Ga2O3 (P3_121) by PBEsol -> static dielectric constant 10.7 [measured: Ga2O3 (C2/m): static permittivity 10 (approximate)]
orthorhombic AgAlO2, under biaxial strain of +1.2% in the (010) plane by PBEsol (remark: doubtful) -> static dielectric constant 9.9
ordered Ta0.5Nb0.5N (Imm2) by PBE (remark: doubtful) -> static dielectric constant 25.6
hexagonal GaN, under biaxial strain of +1.2% in the (11-20) plane by PBEsol -> static dielectric constant 10.7 [measured: unstrained GaN (hexagonal, P63mc): static permittivity 9 (298 K)]
KNbO3 (P4mm), -2.25% uniaxial strain along [110], other dimensions held by r²SCAN -> static dielectric constant 494.2 [measured: unstrained KNbO3 (perovskite, Amm2): static permittivity 700 (298 K)]
HfSnO4 (P-42_1m) by PBE -> static dielectric constant 18.9
rock-salt CsBr, at 3 gigapascals by PBEsol -> static dielectric constant 4.7 [measured: CsBr (Pm-3m) at ambient pressure: static permittivity 6.51 (298 K, at 2 MHz)]
ordered Ti0.25Hf0.75O2 (C2/m) by PBE -> static dielectric constant 112.9
C (Fd-3m), ε_biax = +1.5% in the (111) plane, all other strains zero by PBE -> static dielectric constant 5.9 [measured: unstrained C (diamond, Fd-3m): static permittivity 5.7 (CVD)]
BeZnO2 (P3m1), under biaxial strain of -1.5% in the (0001) plane by PBE -> static dielectric constant 9.6
alpha-quartz-type CO2, at 10 gigapascals by PBEsol -> static dielectric constant 7.7 [measured: CO2 (Pa-3) at ambient pressure: static permittivity 2.12 (polycrystal, 96% dense, time-domain reflectometry)]
tetragonal LaOF (P4/nmm), -2.4% [110] uniaxial strain by PBEsol -> static dielectric constant 14.1
BeS2 (Cccm) by PBEsol (remark: doubtful) -> static dielectric constant 8.6
CdZn7S8 (P3m1), +5.4% shear strain between [0001] and [1-100] by PBE -> static dielectric constant 9.6
smithsonite (ZnCO3), under biaxial strain of +0.5% in the (0001) plane by PBEsol -> static dielectric constant 10.1 [measured: unstrained ZnCO3 (R-3c): static permittivity 9.58 (powder, coaxial line at 900 MHz)]
MgZnO2 (P3m1), +1% biaxial strain in the (0001) plane by LDA -> static dielectric constant 7.4
ThTi2O6 (C2/c), +1% uniaxial strain along [010] by PBEsol -> static dielectric constant 35.0
fluorite CaF2, ε_biax = +1% in the (111) plane, all other strains zero by r²SCAN -> static dielectric constant 7.7 [measured: CaF2 (Fm-3m): static permittivity 6.8 (at 300 K, by the method of substitution, on single crystals)]
ZrCl4 (P2/c), ε_biax = +1.5% in the (010) plane, all other strains zero by PBE+D3(BJ) -> static dielectric constant 6.0
ordered Ga0.5Al0.5N (Pmc2_1), -1% [010] uniaxial strain by PBEsol -> static dielectric constant 9.4
ordered Ga0.75Al0.25P (P3m1) by PBEsol -> static dielectric constant 11.9
ordered GaP0.25As0.75 (P-4m2), lattice fixed to that of Al4PAs3 by PBEsol (remark: doubtful) -> static dielectric constant 16.3
ordered Sc0.25Ga0.25Al0.5N (P4mm), -1% [100] uniaxial strain by PBE (remark: doubtful) -> static dielectric constant 47.1
ZnTe (F-43m), -0.75% biaxial strain in the (001) plane by PBE (remark: doubtful) -> static dielectric constant 12.0 [measured: unstrained ZnTe (zincblende, F-43m): static permittivity 10.1 (single crystal, clamped)]
wurtzite AlP (P63mc), +2% uniaxial strain along [1-100] by PBEsol -> static dielectric constant 10.7 [measured: unstrained AlP (zincblende, F-43m): static permittivity 9.8]
SnGe2C3 (Imm2), on the lattice of SnSi2C3 by PBEsol -> static dielectric constant 11.1
ordered Mg0.5Cd0.5S0.5Se0.5 (P3m1), +1.2% [11-20] uniaxial strain by PBEsol -> static dielectric constant 8.4
ordered MgS0.25Se0.25Te0.5 (P-42m), under biaxial strain of -0.5% in the (001) plane by PBEsol -> static dielectric constant 7.7
MgCd2Se3 (I-4m2) by PBE (remark: doubtful) -> static dielectric constant 10.0
Ga6PN5 (P31m), +0.5% biaxial strain in the (0001) plane by PBEsol (remark: doubtful) -> static dielectric constant 12.2
rutile GeO2 (P42/mnm), -1.5% uniaxial strain along [001] by PBEsol -> static dielectric constant 14.0 [measured: unstrained GeO2 (P42/mnm): static permittivity 14.5 (single crystal, in the basal plane, infrared reflectance)]
Cs2FI (R-3m) by PBE -> static dielectric constant 11.2